Simulation summary

Task: estimate the PET-OMat-S (machine-learned potential) result for Mn3Cu3Sn2 (space group P4mm) (remark: without LO-TO splitting).
Answer: top zone-centre optical mode 249 cm⁻¹

Q: What does SevenNet-l3i5 (machine-learned potential) give for MgZnSe2 (space group P3m1) (remark: without LO-TO splitting)?
A: The top zone-centre optical mode is 301 cm⁻¹.

Q: What does vdW-DF give for Ta4GeC3 (space group P-43m) (remark: without LO-TO splitting)?
A: The top zone-centre optical mode is 649 cm⁻¹.

Task: estimate the PET-MAD-S 1.6 (machine-learned potential) result for YAlO3 (space group R-3c) (+1.5% biaxial strain in the (0001) plane) (remark: without LO-TO splitting).
Answer: top zone-centre optical mode 747 cm⁻¹

Measurements on Si0.5Ge0.5 (diamond-type random alloy, Fd-3m) find a highest zone-centre phonon of 490 cm⁻¹ (film, 300 K, Raman scattering).
Q: What does LDA give for SiGe (space group P-3m1) (remark: without LO-TO splitting)?
A: The top zone-centre optical mode is 492 cm⁻¹.

Task: estimate the GFN1-xTB (tight binding) result for ZrPtSe4 (space group P-3m1) (remark: doubtful: it relaxed to a cell whose proportions differ from the given one's by over 8%; without LO-TO splitting).
Answer: top zone-centre optical mode 208 cm⁻¹

Q: What does SevenNet-0 (machine-learned potential) give for YSi2TaO8 (space group I-4m2) (remark: without LO-TO splitting)?
A: The top zone-centre optical mode is 1017 cm⁻¹.

When unstrained GaN (F-43m) is measured, the highest zone-centre phonon is 552 cm⁻¹.
Q: What does GFN1-xTB (tight binding) give for rock-salt gallium mononitride (space group Fm-3m) (-4.5% equibiaxial strain in (001)) (remark: without LO-TO splitting)?
A: The top zone-centre optical mode is 248 cm⁻¹.

Q: What does GGA-PBE give for ZrIr2 (space group Fd-3m) (remark: without LO-TO splitting)?
A: The top zone-centre optical mode is 248 cm⁻¹.

Q: What does GGA-PBE give for Ca2HfZrO6 (space group Fm-3m) (remark: without LO-TO splitting)?
A: The top zone-centre optical mode is 873 cm⁻¹.

Task: estimate the PBE+D3(BJ) result for tantalum(V) chloride (TaCl5) (space group P2_1/c) (remark: without LO-TO splitting).
Answer: top zone-centre optical mode 410 cm⁻¹

Task: estimate the SevenNet-l3i5 (machine-learned potential) result for CsPbClBr2 (space group P4/mmm) (remark: without LO-TO splitting).
Answer: top zone-centre optical mode 99 cm⁻¹

Q: What does MACE-MPA-0 (machine-learned potential) give for K4BiAsCl12 (space group R-3m) (remark: without LO-TO splitting)?
A: The top zone-centre optical mode is 329 cm⁻¹.

Task: estimate the LDA result for a sheet of MoTe2 (remark: without LO-TO splitting).
Answer: top zone-centre optical mode 294 cm⁻¹

Q: What does MACE-MPA-0 (machine-learned potential) give for GeWO5 (space group Pm) (remark: without LO-TO splitting)?
A: The top zone-centre optical mode is 863 cm⁻¹.

Q: What does PET-OMat-S (machine-learned potential) give for a sheet of molybdenum(IV) selenide (MoSe2) (remark: without LO-TO splitting)?
A: The top zone-centre optical mode is 346 cm⁻¹.

Task: estimate the r²SCAN result for CsCl-type ruthenium monosilicide (space group Pm-3m) (+2% equibiaxial strain in (001)) (remark: without LO-TO splitting).
Answer: top zone-centre optical mode 211 cm⁻¹

Task: estimate the GGA-PBEsol result for indium(II) telluride (InTe) (space group I4/mcm) (remark: without LO-TO splitting).
Answer: top zone-centre optical mode 183 cm⁻¹

Q: What does PET-OMAD-S (machine-learned potential) give for InAlAsSb (space group R3m) (remark: without LO-TO splitting)?
A: The top zone-centre optical mode is 339 cm⁻¹.

Q: What does revPBE give for FePI (space group Pmn2_1) (uniaxially strained by +2% along [010]) (remark: without LO-TO splitting)?
A: The top zone-centre optical mode is 393 cm⁻¹.

Task: estimate the GGA-PBEsol result for perovskite-type rubidium niobate (space group Amm2) (uniaxial [001] strain of +2.4%, laterally clamped) (remark: without LO-TO splitting).
Answer: top zone-centre optical mode 626 cm⁻¹

Q: What does PBE+D3(BJ) give for Ga4TeSe3 (space group P3m1) (uniaxially strained by +2.4% along [11-20]) (remark: without LO-TO splitting)?
A: The top zone-centre optical mode is 298 cm⁻¹.

Task: estimate the GGA-PBEsol result for CdZnS2 (space group R3m) (remark: without LO-TO splitting).
Answer: top zone-centre optical mode 324 cm⁻¹

Q: What does PET-OMat-S (machine-learned potential) give for h-TiAl2 (uniaxially strained by -2.4% along [100]) (remark: without LO-TO splitting)?
A: The top zone-centre optical mode is 353 cm⁻¹.